r²SCAN gives CoMnSb [R-3m, No. 166] a cell volume per atom of 16.8 Å3/atom.
In the lab, SrH2 (Pnma) shows a volume of 14.93 Å³/atom (293 K, diffraction). GGA-PBE gives cotunnite-type SrH2 [Pnma, No. 62] a cell volume per atom of 14.9 Å3/atom.
HSEsol predicts that Cs2SnF6 [P-62m] has a cell volume per atom of 16.4 Å3/atom.
optB86b-vdW predicts that RhBaSi [P213, No. 198] has a cell volume per atom of 24.1 Å3/atom.
r²SCAN gives Rh3Gd [P63/mmc, No. 194] a cell volume per atom of 17.2 Å3/atom.
In experiments on CsICl2 (R-3m), the volume is 35.27 Å³/atom (diffraction). r²SCAN+rVV10 gives CsICl2 [R-3m, No. 166] a cell volume per atom of 34.3 Å3/atom.
r²SCAN+rVV10 gives Ac2ThGeSe3 [Cc] a cell volume per atom of 28.1 Å3/atom.
r²SCAN+rVV10 gives Ca7Se6Cl2 [Fm-3m, No. 225] a cell volume per atom of 26.4 Å3/atom.